DFT results

Q: What does r²SCAN give for W$_3$In (space group P4/mmm)?
A: The bulk modulus K is 204 GPa.

Q: What does TM give for Bi$_2$Si$_2$O$_7$ (space group Fd$\bar{3}$m)?
A: The ΔH$_f$ is -2.00 eV/atom.

Q: What does MACE-MPA-0 (machine-learned potential) give for GdNi2Al5 (space group Immm)?
A: The volume is 16.5 A^3/atom.

Q: What does LDA give for SiSb (space group R3m) (remark: doubtful: the gap is so narrow that the bands may be crossed or inverted)?
A: The calculated smallest direct gap is 0.881 eV.

Q: What does HSE give for MgZn$_2$O$_3$ (space group P$\bar{3}$m1) (+0.8% equibiaxial strain in (0001))?
A: The calculated smallest direct gap is 3.278 eV, the energy difference ΔE with respect to the unstrained lattice is 1.307 meV per atom and the mean in-plane stress σ$_∥$ (positive = tensile) is 2.934 GPa.
Measurements on MgZn2O3 (alloy, P63mc) find a band gap of 3.99 eV (film, optical transmission).

Task: estimate the r²SCAN result for α-Sr2VO4 (space group I4/mmm) (+1.5% biaxial strain in the (001) plane).
Answer: volume 13.4 A^3/atom
As measured, unstrained Sr2VO4 (I4/mmm) has a volume of 13.22 Å³/atom (diffraction).

Task: estimate the LDA result for ordered Sn$_{0.75}$Ge$_{0.25}$Se (space group R3m) (+0.5% uniaxial strain parallel to [0001]).
Answer: energy difference ΔE with respect to the unstrained lattice 0.064 meV per atom and uniaxial normal stress (compression negative) 0.161 GPa

Q: What does WC give for Cd$_2$OSe (space group P4/nmm)?
A: The density of electronic states g(E) within roughly 0.2 eV on either side of the Fermi level is 0.197 states/eV per atom.

Task: estimate the EAM (force field) result for Co$_2$PtNi$_3$ (space group P3m1).
Answer: volume 11.6 A^3/atom

Q: What does r²SCAN give for Au$_6$In (space group R$\bar{3}$)?
A: The volume is 18.3 A^3/atom.

Q: What does rMS-RPBEl give for Na2MnS2 (space group Ibam) (on the lattice of Na2CoS2)?
A: The highest spin magnetic moment among all atomic sites is 4.207 Bohr magnetons.

Q: What does SevenNet-0 (machine-learned potential) give for Ta$_8$Nb$_2$Pd (space group C2/m)?
A: The Voigt–Reuss–Hill shear modulus is 19.36 GPa, the polycrystalline Young's modulus (Hill) is 56.19 GPa, the polycrystalline Poisson's ratio ν (Hill average) is 0.451, the v$_L$ (polycrystal) is 3.854 km/s, the polycrystalline shear wave velocity is 1.152 km/s and the Debye temperature derived from elastic moduli is 149.1 K.

Task: estimate the r²SCAN result for Mn2SbBi (space group R-3m).
Answer: calculated energy gap 0.00 eV

Task: estimate the GGA-PBEsol result for BaLu2PdO5 (space group P4/mbm) (on the lattice of BaLa2PdO5).
Answer: calculated smallest direct gap 1.795 eV

Task: estimate the TASK result for Co12Ag3Pd (space group P-6m2) (on the lattice of Co12Cu3Pd).
Answer: net spin moment 1.35 μB/atom

Q: What does PET-OMAD-S (machine-learned potential) give for CdZn4Te5 (space group R-3m)?
A: The ΔH$_f$ is -0.19 eV/atom.

Task: estimate the GGA-PBEsol result for Cu$_2$MnSbS$_4$ (space group Fmm2) (all spins aligned parallel).
Answer: density of electronic states g(E) within roughly 0.4 eV on either side of the Fermi level 0.333 states/eV per atom, near-E$_F$ spin polarization 54.93 % and highest spin magnetic moment among all atomic sites 3.662 Bohr magnetons

Task: estimate the PET-OMat-S (machine-learned potential) result for AlTi$_2$BiO$_6$ (space group I4mm) (remark: without LO-TO splitting).
Answer: highest Γ-point phonon frequency 950 cm-1

Task: estimate the r²SCAN result for Sc$_5$PdAl$_4$ (space group P4/mmm).
Answer: lowest zone-centre optic mode frequency (negative when imaginary) 77.27 cm-1

Task: estimate the HSE result for Rb2PdNiH6 (space group P-3m1) (on the lattice of K2PdNiH6).
Answer: C$_{33}$ 153.6 GPa, C$_{44}$ 5.88 GPa, polycrystalline Poisson's ratio ν (Hill average) 0.331, v$_L$ (polycrystal) 3.669 km/s, polycrystalline shear wave velocity 1.844 km/s and Debye temperature derived from elastic moduli 256.0 K

Task: estimate the r²SCAN result for ZrTiVN$_4$ (space group Cmc2$_1$).
Answer: ΔH$_f$ -1.53 eV/atom

Task: estimate the r²SCAN result for L12 Fe$_3$Ge (all spins aligned parallel).
Answer: net spin moment 1.94 μB/atom
In experiments on Fe3Ge (cubic L1_2 (ε1), Pm-3m), the saturation moment per atom is 1.65 μB (0 K).

Q: What does HISS give for AuIn2 (space group Fm-3m) (+5.4% shear strain between [001] and [110]) (remark: doubtful)?
A: The energy difference ΔE with respect to the unstrained lattice is 5.144 meV per atom.

Task: estimate the PBEsol+SOC result for UCo$_6$Ge$_6$ (space group P6/mmm) (remark: doubtful).
Answer: density of electronic states g(E) within roughly 0.4 eV on either side of the Fermi level 1.123 states/eV per atom and highest spin magnetic moment among all atomic sites 0.023 Bohr magnetons

Q: What does GGA-PBEsol give for Cu$_2$ZnGeTe$_4$ (space group I$\bar{4}$)?
A: The volume is 26.6 A^3/atom.

Task: estimate the r²SCAN result for In$_4$Al$_2$P$_5$As (space group P3m1) (-0.8% equibiaxial strain in (0001)).
Answer: orientationally averaged effective hole mass (harmonic average) 0.273 mₑ, energy difference ΔE with respect to the unstrained lattice 1.553 meV per atom and mean in-plane stress σ$_∥$ (positive = tensile) -1.271 GPa

Task: estimate the r2SCAN+D3(BJ)-ATM result for Ti$_3$Al (space group Pm$\bar{3}$n).
Answer: volume 16.4 A^3/atom
Experiment gives Ti3Al (P63/mmc) a volume of 16.72 Å³/atom (300 K, diffraction).

Q: What does GGA-PBEsol give for MgLaNi$_2$Sn$_2$ (space group P$\bar{3}$m1)?
A: The calculated energy gap is 0.00 eV.

Q: What does MACE-MPA-0 (machine-learned potential) give for CdPt5Pd2 (space group I4/mmm) (+5.4% shear strain between [001] and [100])?
A: The shearing stress is 4.537 GPa.

Task: estimate the GGA-PBEsol result for WTaCo$_3$Ir (space group R3m).
Answer: mass density 15.80 g/cc, mean nearest-neighbour distance 2.471 Å, unit cell dimension a 4.687 Å, c-axis length 12.16 Å and avg. NN distance at the W site (16 neighbors) 2.842 Å

Task: estimate the MEAM (force field) result for CoCu (space group Amm2).
Answer: volume 11.5 A^3/atom

Q: What does vdW-DF2 give for Mn$_5$Ru (space group Amm2)?
A: The volume is 12.0 A^3/atom.